DFT results

r2SCAN run on Sr₃BiCuTi₃O₁₂ (#161) finished: E_f = -2.79 eV per atom
revTPSS run on Y-Pd-Cu compound Y₃PdCu (#146), interstitial H atom (Hᵢ) finished: ΔM_tot of the cell on adding one H atom = 0.00 μB
HSE06+D3 run on Pb₂Sb₃O₉Br (#147) finished: E_f = -1.37 eV per atom
r2SCAN run on Al₃V₃O₈ (aluminum vanadium oxide) (#166) (remark: the magnetic order is undecided) finished: energy gain of the FM state over the most stable alternative spin configuration = -197 meV per magnetic atom
r2SCAN run on Sc-Hf-Fe compound ScHfFe₄ (#216) finished: theoretical density = 8.54 g/cc, energy relative to competing phases = -4 meV atom⁻¹, cohesion energy = 5.06 eV per atom, DOS(EF) = 0.35 per eV per atom
r2SCAN run on Zr₄SnB₂N₂ (#160) finished: net magnetic moment μ = 0.00 Bohr magnetons per atom
r2SCAN run on V2Mo15In2 (P4/mmm) finished: net magnetic moment μ = 0.00 Bohr magnetons per atom
PBEsol run on Li13Zn11N12 (P1) finished: bulk modulus K = 121 GPa
r2SCAN run on millerite (nickel(II) sulfide) (#160) finished: volume = 14.0 A^3/atom [experiment: volume 14.02 Å³/atom (diffraction)]
r²SCAN+U run on GeV₂O₆ (#136) finished: net magnetic moment μ = 0.00 Bohr magnetons per atom
G0W0 from r²SCAN (with r²SCAN's spin-orbit coupling added) run on LiGa2AsS2 (I-4m2) finished: theoretical Eg^dir (G0W0+SOC) = 2.41 eV, theoretical energy difference between the lowest direct and fundamental quasiparticle gaps (G₀W₀ including spin–orbit coupling) = 0.00 eV
HSEsol run on In₁₇TaSb₆S₃₆ (#6) finished: volume = 22.9 A^3/atom
r2SCAN run on NiSi (nickel monosilicide) (#194), spin-unpolarized finished: theoretical density = 5.75 g/cc, cohesion energy = 5.04 eV per atom, DOS(EF) = 0.39 per eV per atom [experiment: NiSi (orthorhombic, Pnma): density 5.92 g/cm³ (theoretical density)]
DD-r²SCANH with spin-orbit coupling run on BaLuAuSe₃ (barium lutetium gold selenide) (#63) finished: lowest direct band-to-band transition energy minus band gap in DD-r2SCANH = 0.22 eV
r²SCAN+U run on rhombohedral neodymium aluminate (remark: 4f moments left out) finished: net magnetic moment μ = 0.00 Bohr magnetons per atom
r²SCAN+rVV10 run on KSc₂₇As₂₄Te₆ (#157) finished: net magnetic moment μ = 0.00 Bohr magnetons per atom